HfTiTaN3 (P-3m1), -0.75% biaxial strain in the (0001) plane
functional: CHGNet 0.3.0 (machine-learned potential)
mean atomic volume: 10.7 A^3/atom

cubic lanthanum orthoferrite
functional: LAK
remark: doubtful
mean atomic volume: 12.4 A^3/atom
measured: LaFeO3 (Pnma): volume = 12.14 Å³/atom (275 K, diffraction)

hafnium vanadium carbide (Hf2VC3) (No. 12), -1% [010] uniaxial strain
functional: PBE
mean atomic volume: 11.3 A^3/atom

ordered Hf0.25Ti0.75O2 (No. 12), -3% [010] uniaxial strain
functional: GFN1-xTB (tight binding)
mean atomic volume: 9.6 A^3/atom

Ag3Cu3Sn2 (Pmm2)
functional: PET-MAD-S 1.6 (machine-learned potential)
mean atomic volume: 16.5 A^3/atom

karrooite (MgTi2O5) (Cmcm), +3% biaxial strain in the (001) plane
functional: GFN1-xTB (tight binding)
mean atomic volume: 10.4 A^3/atom
measured: unstrained MgTi2O5 (Cmcm): volume = 11.37 Å³/atom (diffraction)

Ni3Ag2CuSn2 (Pmm2), +3% biaxial strain in the (001) plane
functional: PBEsol
mean atomic volume: 14.5 A^3/atom

SrGa2 (P6/mmm)
functional: PET-OMAD-S (machine-learned potential)
mean atomic volume: 25.0 A^3/atom

Li2Dy3Ni2 intermetallic (No. 57)
functional: PBE
mean atomic volume: 20.3 A^3/atom

ordered In0.5Ga0.5As0.5Sb0.5 (No. 25)
functional: SevenNet-0 (machine-learned potential)
mean atomic volume: 29.8 A^3/atom

ordered Ga0.5Al0.5P (No. 156), pressurized to 2 GPa
functional: PBE
mean atomic volume: 20.6 A^3/atom

vanadium hafnium tantalum carbide (VHfTaC3) (No. 164), P-3m1 chemical order, 33% hetero-pairs
functional: PET-OMAD-S (machine-learned potential)
mean atomic volume: 10.6 A^3/atom

ruthenium cobalt silicide (RuCoSi4) (No. 123), pressurized to 8 GPa
functional: PBEsol
mean atomic volume: 13.1 A^3/atom

PtGe (platinum monogermanide) (No. 216), pressurized to 4 GPa
functional: PET-OMat-S (machine-learned potential)
mean atomic volume: 21.5 A^3/atom
measured: PtGe (Pnma) at ambient pressure: volume = 16.14 Å³/atom (diffraction)

θ-dinickel silicide (No. 194)
functional: PBE
mean atomic volume: 11.0 A^3/atom
measured: volume = 10.22 Å³/atom (diffraction)

Ge2ZrNbO6 (No. 38)
functional: PBE
mean atomic volume: 14.1 A^3/atom

baddeleyite-type titania, +2% (100) biaxial strain
functional: PBEsol
mean atomic volume: 9.8 A^3/atom
measured: unstrained TiO2 (P21/c): volume = 8.68 Å³/atom (diffraction)

ZrSiS (zirconium silicon sulfide) (No. 129), +0.5% (001) biaxial strain
functional: MACE-MPA-0 (machine-learned potential)
mean atomic volume: 16.9 A^3/atom
measured: unstrained ZrSiS (P4/nmm): volume = 16.86 Å³/atom (diffraction)

rhombohedral perovskite cesium germanium tribromide
functional: PET-OMAD-S (machine-learned potential)
mean atomic volume: 33.5 A^3/atom

CdMgTe2 (P3m1)
functional: revPBE
mean atomic volume: 36.8 A^3/atom

TiSiO4 (I41md), +0.75% biaxial strain in the (100) plane
functional: rigid-ion Morse (force field)
mean atomic volume: 9.5 A^3/atom

HfRh3 intermetallic (No. 221), pressurized to 15 GPa
functional: PET-OMat-S (machine-learned potential)
mean atomic volume: 14.4 A^3/atom
measured: HfRh3 (Pm-3m) at ambient pressure: volume = 14.96 Å³/atom (diffraction)

InGaAl2P4 (Pm)
functional: LDA
mean atomic volume: 21.1 A^3/atom

TaNb3As2P2 (Cm), -1% biaxial strain in the (001) plane
functional: MACE-MPA-0 (machine-learned potential)
mean atomic volume: 16.3 A^3/atom